Task: estimate the PBE result for RaPdCd in P-62m.
Answer: cell volume per atom 29.4 A^3/atom

Q: What does r2SCAN give for SrZnSi in P63/mmc?
A: The cell volume per atom is 23.8 A^3/atom.

Q: What does r2SCAN give for AlNbTa6 in Pmn21?
A: The cell volume per atom is 17.9 A^3/atom.

Task: estimate the r2SCAN result for MoTi4B2 in Cmmm.
Answer: cell volume per atom 13.1 A^3/atom

Experiment gives TeCl4 (C2/c) a volume of 30.23 Å³/atom (diffraction).
Q: What does r2SCAN+rVV10 give for tellurium(IV) chloride in Pna21?
A: The cell volume per atom is 29.3 A^3/atom.

Task: estimate the r2SCAN result for Be3Zr2LuB3 in P-6m2.
Answer: cell volume per atom 12.2 A^3/atom

Task: estimate the r2SCAN result for Os2Tc in P63/mmc.
Answer: cell volume per atom 14.1 A^3/atom

Q: What does r2SCAN+rVV10 give for SrRb2Cl4 in I4/mmm?
A: The cell volume per atom is 28.8 A^3/atom.

Experiment gives Nb2Se (C2/m) a volume of 18.51 Å³/atom (diffraction).
Task: estimate the r2SCAN result for Nb2Se in C2/m.
Answer: cell volume per atom 18.8 A^3/atom

Q: What does r2SCAN give for Cd4AuRbAs2 in R-3m?
A: The cell volume per atom is 27.2 A^3/atom.

Task: estimate the r2SCAN result for HfAl2 in Fd-3m.
Answer: cell volume per atom 17.1 A^3/atom

Task: estimate the r2SCAN result for GaBaNaH6 in F-43m.
Answer: cell volume per atom 12.6 A^3/atom